Q: What does r2SCAN give for Nb$_{2}$SnC MAX phase (P6$_{3}$/mmc)?
A: The atomisation energy per atom is 6.42 eV/atom.

Q: What does PBE give for CdCl$_{2}$ (R-3m)?
A: The average volume per atom is 29.7 Å³/atom.
As measured, it has a volume of 24.94 Å³/atom (diffraction).

Task: estimate the optB88-vdW result for Zr$_{2}$SnC MAX phase.
Answer: average volume per atom 18.1 Å³/atom

Q: What does HSE06, corrected for spin-orbit coupling give for demicheleite-(I) (BiSI) (Pnma) (remark: it relaxed far from the starting structure)?
A: The ΔH$_{f}$ is -0.33 eV/atom.
In experiments on BiSI (Pnma), the formation enthalpy is -120 kJ/mol (at 298 K, by electromotive force measurements).

Q: What does vdW-DF2 give for perovskite KZnF$_{3}$ (Pm-3m)?
A: The ΔH$_{f}$ is -2.82 eV/atom.

Task: estimate the HSE06+D3 result for CdI2-type TiCl$_{2}$ (remark: it relaxed far from the starting structure).
Answer: unit-cell edge length a 3.615 Å and lattice constant c 5.704 Å
Experiment gives it a = 3.56, c = 5.87 Å (CdI2 type).

Task: estimate the revPBE+D3 result for double perovskite Ba2MgWO6 (Fm-3m) (remark: of the electrons alone, at long wavelengths).
Answer: refraction index 2.13 and n$_{max}$ − n$_{min}$ 0.000

Task: estimate the HSEsol result for BaLa$_{2}$In$_{2}$Se$_{7}$ (Pbam).
Answer: calculated min. direct gap 1.46 eV

Q: What does HSE06+D3 give for 2H-SnS$_{2}$ (P-3m1)?
A: The ε$_{∞}$ is 6.80.
Experimentally, it has an electronic permittivity of 5.7 (along c).

Q: What does BLYP give for Cs (Im-3m)?
A: The unit-cell edge length a is 6.291 Å.
As measured, it has a = 6.05 Å (50 K).

Task: estimate the rev-vdW-DF2 result for TaCl$_{5}$ (C2/m).
Answer: unit-cell edge length a 18.351 Å, unit cell dimension b 17.805 Å, lattice constant c 5.821 Å and lattice angle β 90.50 degrees

Task: estimate the revTPSS result for Ba-I.
Answer: elastic constant C$_{33}$ 11.9 GPa, elastic constant C$_{44}$ 10.6 GPa and elastic constant C$_{66}$ 10.6 GPa
Experiment gives Ba (Im-3m) a C44 of 9.5 GPa (single crystal).

Q: What does BLYP give for rock-salt CaSe (remark: without LO-TO splitting)?
A: The ω$_{max}$(Γ) is 154 cm⁻¹.
Measurements on it find a highest zone-centre phonon of 168 cm⁻¹ (single crystal, infrared reflection).

Task: estimate the r2SCAN+rVV10 result for Mo$_{5}$Ge$_{3}$ (P6$_{3}$/mcm) (remark: in its own antiferromagnetic order).
Answer: magnetization M 0.00 μ_B/atom

Q: What does LDA give for B3 BeTe (remark: of the electrons alone, at long wavelengths)?
A: The refraction index is 2.74 and the n$_{max}$ − n$_{min}$ is 0.000.
In experiments on BeTe (F-43m), the refractive index is 2.65 (at 589 nm).

Q: What does PBE give for CsYZnSe$_{3}$ (Cmcm)?
A: The average volume per atom is 31.3 Å³/atom.
Experiment gives it a volume of 29.82 Å³/atom (153 K, diffraction).

Q: What does MACE-MPA-0 (a learned potential that was trained on PBE), at its own relaxed structure and not DFT's give for rock-salt LiBr?
A: The average volume per atom is 21.1 Å³/atom.
As measured, it has a volume of 20.81 Å³/atom (diffraction).

Task: estimate the PBE result for orthorhombic CaTa$_{2}$O$_{6}$ (remark: of the electrons alone, at long wavelengths).
Answer: refraction index 2.21 and n$_{max}$ − n$_{min}$ 0.210

Task: estimate the revPBE+D3 result for Sr$_{2}$SnSe$_{5}$ (P2$_{1}$2$_{1}$2).
Answer: ΔH$_{f}$ -1.24 eV/atom

Q: What does PBE give for Ba$_{3}$Gd$_{2}$P$_{4}$S$_{16}$ (Pbcn)?
A: The Gd spin moment is 6.89 μ_B.

Task: estimate the HSE06+D3 result for Na$_{2}$Ti$_{3}$O$_{7}$ (P2$_{1}$/m) (remark: the highest polar mode's).
Answer: frequency of the q = 0 transverse optical mode 958 cm⁻¹

Q: What does HSE06 give for alpha-Li$_{2}$IrO$_{3}$ (remark: the highest of several in any direction)?
A: The LO phonon frequency at Γ is 679 cm⁻¹.

Q: What does PBE0 give for SiI4 (Pa-3)?
A: The unit-cell edge length a is 12.978 Å.
Experimentally, it has a = 12.01 Å (cubic).

Task: estimate the PBE result for hexagonal InGaO3 (P63/mmc).
Answer: average volume per atom 12.0 Å³/atom
Measurements on it find a volume of 11.42 Å³/atom (diffraction).